PtNi<sub>3</sub>GeSi<sub>3</sub> in Pm | PET-OMat-S (machine-learned potential) | formation enthalpy: -0.47 eV/atom
Pr<sub>2</sub>O<sub>3</sub> in P-3m1, +1% uniaxial deformation along [0001] | SevenNet-0 (machine-learned potential) | E(ε) − E(0): 0.478 meV atom⁻¹ | uniaxial stress σ (positive in tension): 0.917 GPa
LaO8ScTa2 in Cm, monoclinic, +1.5% (001) biaxial strain, out-of-plane dimension fixed | MACE-MPA-0+D3(BJ) (machine-learned potential) | E(ε) − E(0): 5.050 meV atom⁻¹ | ⟨σ<sub>∥</sub>⟩ (tension positive): 3.870 GPa
Hg<sub>2</sub>GeSe<sub>4</sub> in I-4, +1.5% (100) biaxial strain, out-of-plane dimension fixed | HSE06@PBE | calculated lowest direct bandgap: 1.144 eV; vs observed: unstrained Hg2GeSe4 (low-temperature tetragonal, I-4): band gap = 1.17 eV
rutile HfO<sub>2</sub> in P4<sub>2</sub>/mnm | PBE0@PBE | calculated lowest direct bandgap: 6.603 eV; vs observed: HfO2 (phase not stated): smallest direct gap = 5.9 eV
CuGaSe2 in P63/mmc, -1.5% biaxial strain in the (0001) plane | DFT (PBEsol) | calculated E<sub>gap</sub>: 0.00 eV; vs observed: unstrained CuGaSe2 (chalcopyrite, I-42d): band gap = 1.68 eV
ordered MgSn<sub>0.5</sub>Si<sub>0.5</sub>O<sub>3</sub> in R3 | DFT (PBEsol) | direction-averaged hole mass m<sub>h</sub> (harmonic mean): 2.035 m_0
Mg<sub>2</sub>HfGeO<sub>6</sub> in R3, biaxial ε<sub>∥</sub> = +0.75%, (0001) plane | DFT (PBE) | calculated lowest direct bandgap: 3.672 eV
FeCo2Ni in P4/mmm | DFT (PBE) | volume: 11.1 Å³/atom
HfSnS<sub>3</sub>Se, two-dimensional crystal | DFT (r2SCAN) (remark: doubtful) | E<sub>vac</sub> − E<sub>CBM</sub>: 6.14 eV
K3PCl6 in Fm-3m | DFT (PBEsol) | electron effective mass m*: 0.60 m_0
ordered AgInI<sub>0.5</sub>Cl<sub>0.5</sub>Br in P4mm | DFT (PBE) | lowest zone-center optical phonon frequency (negative if imaginary): 11.53 cm^-1 | ε<sub>∞</sub> (isotropic average): 4.570
CSi<sub>3</sub>O<sub>8</sub> in R3m | MACE-MPA-0 (machine-learned potential) | formation enthalpy: -2.34 eV/atom
GeTaCSn in P3m1 | DFT (PBE) | near-Fermi-level density of states (DOS, window half-width ≈ 0.2 eV): 0.529 states/eV per atom | avg. Fermi velocity v<sub>F</sub>: 4.268 10⁵ m/s | elastic stiffness coefficient c<sub>11</sub>: 96.32 GPa | elastic stiffness coefficient c<sub>12</sub>: 101.8 GPa | elastic stiffness coefficient c<sub>13</sub>: 61.89 GPa | elastic stiffness coefficient c<sub>33</sub>: 214.9 GPa
KLaZr<sub>2</sub>O<sub>6</sub> in Amm2 | DFT (PBEsol) | direction-averaged hole mass m<sub>h</sub> (harmonic mean): 1.375 m_0
spinel ZnIn<sub>2</sub>O<sub>4</sub> | r2SCAN+D4 (remark: without LO-TO splitting) | highest phonon wavenumber at q = 0 (without LO–TO splitting): 602 cm^-1
CaHoPd<sub>2</sub> in Fm-3m, +3% (001) biaxial strain, out-of-plane dimension fixed | DFT (PBEsol) (remark: not the ground state; doubtful) | electronic density of states at the Fermi level N(E<sub>F</sub>): 2.452 states/eV per atom
CrVSe<sub>2</sub>Te<sub>2</sub> in P-6m2, biaxial ε<sub>∥</sub> = +1.5%, (0001) plane | rev-vdW-DF2 | a: 3.412 Å | length of lattice vector c: 13.13 Å | density: 6.475 g/cc | mean NN distance: 2.584 Å | d<sub>min</sub>(Se–first shell): 2.495 Å | maximum first-shell Se–neighbour separation r<sub>max</sub>: 2.495 Å
RuNbO4 in Cmmm, +2.25% shear strain between [100] and [010] | MACE-MPA-0 (machine-learned potential) | E(ε) − E(0): 0.509 meV atom⁻¹ | tangential stress: 0.636 GPa
Hg3S2Se in P-3m1, on the lattice of Pb3S2Se | DFT (r2SCAN) | near-Fermi-level density of states (DOS, window half-width ≈ 0.2 eV): 0.471 states/eV per atom
Ta3Mo3N4 in P4mm | DFT (PBEsol) | near-Fermi-level density of states (DOS, window half-width ≈ 0.2 eV): 0.312 states/eV per atom
SiPdGe in P4/nmm | DFT (PBE) (remark: doubtful: it includes the strain energy of another functional's geometry) | formation enthalpy: 0.07 eV/atom
TiSi<sub>5</sub>N<sub>8</sub> in I-4 | RPBE | calculated E<sub>gap</sub>: 2.81 eV
rutile-type ZrO<sub>2</sub> | revTPSS | volume: 13.0 Å³/atom; vs observed: ZrO2 (P21/c): volume = 11.70 Å³/atom (diffraction)